Computed values

Q: What does HSE06 hybrid DFT give for Ba8Al12O25 [P-43m]?
A: The calculated band-gap energy is 1.2 eV.

Task: estimate the r2SCANh result for Ge5Si3 [No. 215].
Answer: calculated band-gap energy 1.1 eV

Task: estimate the r2SCAN meta-GGA result for Hf6AlGe16AsO48 [No. 1] (spin-restricted).
Answer: calculated band-gap energy 3.1 eV

Task: estimate the HSE06 hybrid DFT result for TaBa3NaO6 [No. 167].
Answer: calculated band-gap energy 4.9 eV

Q: What does HSEsol give for ZnMg3S4 [No. 121]?
A: The calculated band-gap energy is 4.1 eV.

Q: What does HSE06 hybrid DFT give for SnCa3Se4 [No. 65]?
A: The calculated band-gap energy is 2.4 eV.

Task: estimate the an optimally tuned hybrid with spin-orbit coupling result for Cd2Ca6As2S5 [No. 166].
Answer: calculated band-gap energy 1.8 eV

Task: estimate the HSE06 hybrid DFT result for KYSiS4 [P21].
Answer: calculated band-gap energy 3.9 eV

Task: estimate the r2SCAN meta-GGA result for AuAg24Sr7F48 [No. 35].
Answer: calculated band-gap energy 0.0 eV

Q: What does HSE06 hybrid DFT give for GaInO3 [No. 148]?
A: The calculated band-gap energy is 3.4 eV.
Experimentally, GaInO3 (β-Ga2O3 type, C2/m) has a band gap of 3.3 eV (approximate).

Q: What does r2SCAN meta-GGA give for orthorhombic Mo3Lu2O12?
A: The calculated band-gap energy is 4.4 eV.

Task: estimate the r2SCAN+rVV10 result for CuInTe2 [I-42d].
Answer: calculated band-gap energy 0.5 eV
Measurements on it find a band gap of 1.06 eV.